Calculated properties

DD-RSH-CAM gives ZnSe (space group P3m1) (on the lattice of ZnS) a calculated smallest direct gap of 3.815 eV. In the lab, unstrained ZnSe (F-43m) shows a band gap of 2.6 eV (300 K).

B3PW91 gives Zn2NaKP2 (space group P4mm) (fixed RbNaZn2P2 cell) a calculated smallest direct gap of 1.568 eV.

HSE06+D3(BJ) predicts that AlPSiSe (space group P3m1) (fixed AlAsSiSe cell) has a calculated smallest direct gap of 1.996 eV.

rMGGAC gives trigonal selenium (space group P3121) a calculated smallest direct gap of 1.786 eV. Experimentally, it has a smallest direct gap of 1.95 eV (at an unstated temperature).

HISS+SOC predicts that PbBa4O5 (space group I4) (biaxial ε_∥ = +3%, (001) plane) has a calculated smallest direct gap of 4.013 eV.

HISS predicts that Ca2NI (space group P63/mmc) (at 0.5 GPa) has a calculated smallest direct gap of 4.051 eV.

DFT-HSE06 predicts that HfZnO3 (space group R-3) has a calculated smallest direct gap of 5.998 eV.

DD-RSH-CAM predicts that ordered Mg0.75Hg0.25Te (space group P-43m) has a calculated smallest direct gap of 2.324 eV.

SCAN0 predicts that SnIn2MgO6 (space group R3) (uniaxial strain ε = +1% along [1-100]) has a calculated smallest direct gap of 4.532 eV.

SCAN+rVV10 predicts that AuH4WNS4 (space group I-4) has a calculated smallest direct gap of 1.905 eV.

B3LYP gives PbCs2Cl2At2 (space group I4/mmm) a calculated smallest direct gap of 3.518 eV.

DFT-HSE06 predicts that SnHgCl6 (space group R-3) has a calculated smallest direct gap of 2.655 eV and a hole mass (harmonic mean over directions) of 1.552 m_e.

DFT-HSE06 predicts that SnSb2Te4 (space group R-3m) has a calculated smallest direct gap of 0.459 eV.

evGW@r²SCAN gives Zn3MgSe2Te2 (space group P3m1) (biaxial ε_∥ = -3.6%, (0001) plane) a calculated smallest direct gap of 2.179 eV.

DFT-r2SCAN gives BiCaSe3 (space group C2/m) a calculated smallest direct gap of 1.615 eV.

sX-LDA predicts that GaBP2 (space group P3m1) has a calculated smallest direct gap of 1.400 eV.

HISS gives luzonite (Cu3AsS4) (remark: doubtful) a calculated smallest direct gap of 1.322 eV. Measurements on Cu3AsS4 (I-42m) find a band gap of 1.2 eV.

DFT-PBEsol gives CuRb3I2 (space group Immm) (fixed Rb3AuI2 cell) a calculated smallest direct gap of 2.398 eV.

mBJ gives Sc2CS (space group R3m) (+2% biaxial (0001) strain at constant perpendicular cell length) a calculated smallest direct gap of 1.330 eV.

DFT-HSE06 gives YSc5N6 (space group P-3m1) a calculated smallest direct gap of 1.849 eV.

DD-r²SCANH gives calcium selenide (CaSe) (space group P63/mmc) a calculated smallest direct gap of 4.222 eV. When CaSe (phase not stated) is measured, the smallest direct gap is 4.9 eV (2 K, at X).

DFT-HSE06 gives KPH2 (space group Imm2) a calculated smallest direct gap of 3.039 eV.

DFT-PBEsol gives Ca2MgS3 (space group Immm) a calculated smallest direct gap of 3.060 eV.

evGW0@r²SCAN predicts that SbNO (space group Cc) has a calculated smallest direct gap of 3.670 eV.